Task: estimate the r2SCAN result for BeS₃Zn₂ (P3m1).
Answer: hole effective mass mh* harmonically averaged over directions 0.463 mₑ

Task: estimate the rev-vdW-DF2 result for a neutral Se vacancy in Cd3HgSTe2Se (Cm) (32-atom cell, from the pure elements) (remark: doubtful: it includes the strain energy of another functional's geometry).
Answer: formation energy 1.57 eV

Q: What does PBEsol0 give for a scandium-for-aluminum substitution (ScAl) (site 1 of 3) in Al₃GaN₄ (Pmc2₁) (substitution level 1/12)?
A: The calculated largest energy gap near the Fermi level is 5.374 eV and the calculated gap between the highest occupied and lowest unoccupied levels is 5.374 eV.
Experimentally, Al3GaN4 (alloy, P63mc) has a band gap of 5.2 eV (film, doped, 295 K, photoluminescence).

Q: What does PBEsol give for Ge₅Si₁₀Sn (P1)?
A: The enthalpy of formation is 0.04 eV atom⁻¹.

Q: What does PBEsol give for Fe₃Sn (Fm-3m)?
A: The lattice parameter a is 5.914 angstrom.

Q: What does PBE give for the (001) face of HILi₂O (Pnma) (13.2-Å-thick slab)?
A: The calculated band gap Eg is 3.76 eV.

Task: estimate the PET-OMat-S (machine-learned potential) result for AlGa₂In₂P₅ (Imm2).
Answer: enthalpy of formation -0.37 eV atom⁻¹

Task: estimate the PET-MAD-S 1.6 (machine-learned potential) result for the (100) surface of LuZrAu4 (C2/m) (17.8 Å film).
Answer: surface energy σ 1.45 J m⁻²

Task: estimate the PBE result for the (111) surface of RhAl3 (Pm-3m) (6.7 Å film).
Answer: density of electronic states g(E) within roughly 0.2 eV on either side of the Fermi level 0.428 states/eV per atom

Q: What does optB88-vdW give for the (100) face of NbO₄Ti (Cmmm) (6.7-Å-thick slab) (remark: doubtful: the average over energy may be far from the value at the Fermi level itself, and can even change the other way)?
A: The density of electronic states g(E) within roughly 0.2 eV on either side of the Fermi level is 0.491 states/eV per atom.

Task: estimate the PBEsol+D3 result for a sheet of SnSSe (C2/m) (3 layers) (remark: doubtful).
Answer: electron effective mass m* 0.33 mₑ

Task: estimate the PBE+D3(BJ) result for Al₄GeO₁₄Si₂Sn (Cm) (remark: doubtful: it includes the strain energy of another functional's geometry).
Answer: ΔE_mix vs. Cm Al₂GeSiO₇ and Cm Al₂SnSiO₇ 8.028 meV atom⁻¹

Q: What does PBE give for the (110) surface of MoGeSi (I4mm) (11.5 Å film)?
A: The work function φ is 4.18 eV.

Q: What does PBE give for a neutral C interstitial in ScTaC2 (R-3m) (28-atom cell)?
A: The maximum host-atom displacement is 0.443 angstrom.

Task: estimate the PBEsol result for the (100) surface of PtNi5 (C2/m) (18.4 Å film).
Answer: ⟨dNN⟩ 2.462 angstrom, geometric slab thickness excluding atomic radii 16.40 angstrom and shortest interatomic distance d_min 2.418 angstrom

Task: estimate the PBE result for a neutral antimony-site vacancy (VSb) (next to 6 Se) in a sheet of Sb₂Se₂Te (-1.5% in-plane biaxial strain, 35-atom supercell, referenced to the pure elements).
Answer: formation energy 1.71 eV

Task: estimate the PBE result for AgH₂LiPt (C2/c).
Answer: density of electronic states g(E) within roughly 0.4 eV on either side of the Fermi level 0.102 states/eV per atom

Q: What does PBEsol give for the (110) surface of β-HgS (F-43m) (22.9 Å film)?
A: The ionization potential is 5.47 eV.
Measurements on HgS (phase not stated) find an ionisation energy of 5.9 eV (photoelectric threshold).

Q: What does r2SCAN give for CaNSr (P2/m)?
A: The mean atomic volume is 27.0 Å3/atom.

Task: estimate the rev-vdW-DF2 result for Ag (Fm-3m) (remark: doubtful).
Answer: density of electronic states g(E) within roughly 0.4 eV on either side of the Fermi level 0.314 states/eV per atom

Task: estimate the PBE result for the (0001) surface of LuF3 (P-3c1) (10.3 Å film).
Answer: ⟨dNN⟩ 2.269 angstrom, geometric slab thickness excluding atomic radii 9.184 angstrom and shortest interatomic distance d_min 2.212 angstrom

Task: estimate the r2SCAN result for Mg₃Se₃TeZn (Imma).
Answer: mean atomic volume 21.7 Å3/atom

Task: estimate the r2SCAN result for a (001)-oriented slab of niobium carbide (thickness ≈ 9 Å, Hf substituted for the outermost Nb).
Answer: work function φ 3.47 eV

Q: What does LAK give for the (110) face of rock-salt strontium selenide (Fm-3m) (11.0-Å-thick slab) (remark: doubtful: it includes the strain energy of another functional's geometry)?
A: The surface energy σ is 0.84 J m⁻².